{"compound": "ordered Cd0.5Hg0.5S", "space_group": "Cm", "system": "[100] axis strained uniaxially by -0.5%", "method": "AM05", "theoretical minimum direct band gap [eV]": 0.504}
{"compound": "InTe (indium telluride)", "system": "free-standing 2D crystal, at the lattice parameters of InSe", "method": "GLLB-SC", "theoretical band gap [eV]": 2.47}
{"compound": "Li5Cl4Br", "space_group": "I4/mmm", "method": "PBEsol", "electron band mass [mₑ]": 0.44}
{"compound": "intermetallic Li7Pb2", "space_group": "Cmmm", "system": "+1.5% strain along the [100] axis, no transverse cell relaxation", "method": "vdW-DF-C09", "electronic DOS in a window of about ±0.4 eV centered on the Fermi energy [states/eV per atom]": 0.204}
{"compound": "MgSc2S4 (magnesium scandium sulfide)", "space_group": "Fd-3m", "system": "+3% (001) biaxial strain, out-of-plane dimension fixed", "method": "PBE", "theoretical band gap [eV]": 1.51, "observed": "unstrained MgSc2S4 (Fd-3m): band gap = 3.0 eV (powder, 300 K, optical)"}
{"compound": "PbSi7C8", "space_group": "Pm", "method": "LDA", "electron band mass [mₑ]": 0.27}
{"compound": "IrNi7Si8 (iridium nickel silicide)", "space_group": "Cm", "system": "+3% biaxial strain parallel to (001)", "method": "PET-OMat-S (machine-learned potential)", "E_strained − E_unstrained [meV/atom]": 17.36, "average in-plane normal stress (+ tensile, − compressive) [GPa]": 7.019}
{"compound": "ordered AlTe0.25Se0.375S0.375", "space_group": "P3m1", "method": "PET-MAD-S 1.6+D3(BJ) (machine-learned potential)", "remark": "without LO-TO splitting", "top zone-centre optical mode [1/cm]": 454}
{"compound": "ilmenite-type MgSnO3", "space_group": "R-3", "system": "pressurized to 2.5 GPa", "method": "r2SCAN", "hole conductivity effective mass (directional harmonic mean) [mₑ]": 1.847}
{"compound": "ordered Sn0.5Ge0.5S0.5Se0.5", "space_group": "Pmc21", "system": "-1% biaxial strain parallel to (001)", "method": "optB88-vdW", "V/N [Å^3/atom]": 25.8}
{"compound": "Mg4ScNbO8 (magnesium scandium niobium oxide)", "space_group": "I-4", "system": "at the lattice parameters of Mg4AlNbO8", "method": "LDA", "theoretical minimum direct band gap [eV]": 3.248}
{"compound": "WSSe", "space_group": "P-6m2", "method": "HSE06@PBE", "theoretical minimum direct band gap [eV]": 1.523, "observed": "WSSe (alloy, P63/mmc): optical gap = 1.77 eV (1 layer, micro-photoluminescence peak)"}
{"compound": "intermetallic Na2MgSn", "space_group": "P63/mmc", "system": "[0001] axis strained uniaxially by +1%", "method": "WC", "minimum optical phonon frequency ω_min at the Γ point (imaginary modes negative) [1/cm]": 55.25}
{"compound": "ordered Zn2Ge0.5Si0.5O4", "space_group": "I-4", "method": "rigid-ion Morse (force field)", "V/N [Å^3/atom]": 11.7}
{"compound": "SrCeO3 (strontium cerium oxide)", "space_group": "P3m1", "system": "-3% biaxial strain parallel to (0001)", "method": "r2SCAN", "theoretical minimum direct band gap [eV]": 2.404}
{"compound": "tetragonal BaTiO3", "system": "+1.5% (100) biaxial strain, out-of-plane dimension fixed", "method": "GLLB-SC", "theoretical minimum direct band gap [eV]": 4.095, "observed": "unstrained BaTiO3 (tetragonal, P4mm): smallest direct gap = 3.05 eV (single crystal, 298 K, from k^2 extrapolation, optical absorption edge)"}
{"compound": "Mg5HgO6 (magnesium mercury oxide)", "space_group": "P2/m", "method": "PBE", "electron band mass [mₑ]": 0.29}
{"compound": "Bi4Ti3O12 (bismuth titanium oxide)", "space_group": "C2/m", "method": "PBE", "shortest bond length from O to its first coordination sphere [Å]": 1.788, "d_max from O to its first coordination shell [Å]": 2.900}
{"compound": "ScSn3As4 (scandium tin arsenide)", "space_group": "Pm-3m", "method": "LDA", "V/N [Å^3/atom]": 22.5}
{"compound": "HgIn", "space_group": "R-3m", "method": "PBEsol", "V/N [Å^3/atom]": 24.4, "observed": "volume = 24.25 Å³/atom (diffraction)"}
{"compound": "CuO (copper oxide)", "space_group": "P63mc", "method": "PBEsol", "V/N [Å^3/atom]": 11.0, "observed": "CuO (C2/c): volume = 10.11 Å³/atom (diffraction)"}
{"compound": "intermetallic Pd2AuIn", "space_group": "Fm-3m", "method": "PBE", "remark": "doubtful: it includes the strain energy of another functional's geometry", "E_form [eV atom⁻¹]": -0.34}
{"compound": "intermetallic PtCu", "space_group": "P3m1", "system": "+2.25% biaxial strain parallel to (0001)", "method": "CHGNet 0.3.0 (machine-learned potential)", "V/N [Å^3/atom]": 14.3}
{"compound": "BSb", "space_group": "F-43m", "method": "HSE06", "theoretical minimum direct band gap [eV]": 3.676}
{"compound": "intermetallic WMo2", "space_group": "P-3m1", "system": "+3.6% biaxial strain parallel to (0001)", "method": "r2SCAN", "a-axis length [Å]": 4.632, "lattice parameter c [Å]": 2.659, "volumetric mass density [g/cm3]": 12.63, "mean nearest-neighbour distance [Å]": 2.659, "shortest bond length from Mo to its first coordination sphere [Å]": 2.659, "d_max from Mo to its first coordination shell [Å]": 2.820}
{"compound": "CuBiPCl", "space_group": "Pmn21", "method": "HSE06", "theoretical minimum direct band gap [eV]": 1.326}
{"compound": "ScSbSe2Te", "system": "free-standing 2D crystal", "method": "PBE", "remark": "doubtful", "EA [eV]": 4.90}
{"compound": "LaBiAl2O6 (lanthanum bismuth aluminum oxide)", "space_group": "P4/mmm", "method": "LAK", "electron band mass [mₑ]": 0.46}
{"compound": "Sn2SiGeO8", "space_group": "Cmmm", "system": "at 8 GPa", "method": "PBEsol", "d_max from Si to its first coordination shell [Å]": 1.831, "ΔV/V [%]": -3.246}
{"compound": "In2Ga4P5As", "space_group": "Cm", "method": "PET-OMAD-S+D3(BJ) (machine-learned potential)", "V/N [Å^3/atom]": 21.6}
{"compound": "intermetallic Ag3Co3Sn2", "space_group": "R-3m", "method": "PBE", "E_form [eV atom⁻¹]": 0.23}
{"compound": "Sc2InGaAl2N6", "space_group": "C2", "method": "PBEsol", "remark": "doubtful", "hole conductivity effective mass (directional harmonic mean) [mₑ]": 0.507}